First-principles data

Formula, Space group, Case, Theory, Remark, Computed band-gap energy [eV], measured
RhClIBr, C2, -, DFT (LDA), -, 1.0, -
Pd5SnSi, P4/mmm, -, OFR2, -, 0.0, -
AgBi3S6, P-1, -, AM05, -, 0.0, -
Ag2SiTe3, Imm2, -, DFT-PBEsol, -, 0.0, -
ordered MnCo2Al1.5In1.5, I4/mmm, -, HISS, -, 0.0, -
AgAl7, P-1, -, HISS, -, 0.0, -
Sr2Sb2O7, Imma, -, DFT-HSE06, -, 3.4, "optical gap 4.3 eV (from a Tauc plot, at an unstated temperature, by diffuse reflectance, on a powder)"
Pt3GeSi2, C222, -, DFT-HSE06, doubtful, 0.0, -
Si2CSn, Fmm2, "(010)-plane biaxial strain: +3%, cell clamped out of plane", DFT-HSE06, -, 0.3, -
Ag2CuAl3, Cmmm, using the Ru2CuAl3 cell parameters, HSE12s, -, 0.0, -
HfSi, Cmcm, -, N12-SX, -, 0.0, -
CuBOSe, Cc, at p = 1.5 GPa, HISS+SOC, -, 2.9, -
GaAl2N3, Imm2, at p = 12 GPa, DFT-HSE06, -, 4.6, "GaAl2N3 (alloy, P63mc): band gap 4.87 eV (film, optical transmittance and reflectance)"
Ba2CoAuN, P4/mmm, at 1.5 GPa, rev-vdW-DF2, -, 0.0, -
rocksalt stannous telluride, -, "(111) biaxial strain, ε = +2%", N12, -, 0.0, unstrained SnTe (Fm-3m): band gap 0.18 eV
MgRhZn, P-62m, -, DFT-PBEsol, -, 0.0, -
PbCd2SeTe2, Cm, -, DFT (LDA), -, 1.1, -
RbPbTlBr6, P312, "(11-20) biaxial strain, ε = -0.75%", DFT-HSE06, -, 2.2, -
Sn3Ge3N8, R-3m, -, DFT-r2SCAN, -, 1.3, -
ZnAl2SiN4, Pm, -, DFT (LDA), -, 2.7, -
MoV2S4Se2, P-3m1, -, rVV10+SOC, -, 0.0, -
Hf2NbTiN2, Amm2, -, DFT-r2SCAN, -, 0.0, -
LaCuO2, C2/m, -, M06-SX, -, 4.2, -
Ti2CuHg, P4/mmm, -, DFT-PBEsol, -, 0.0, -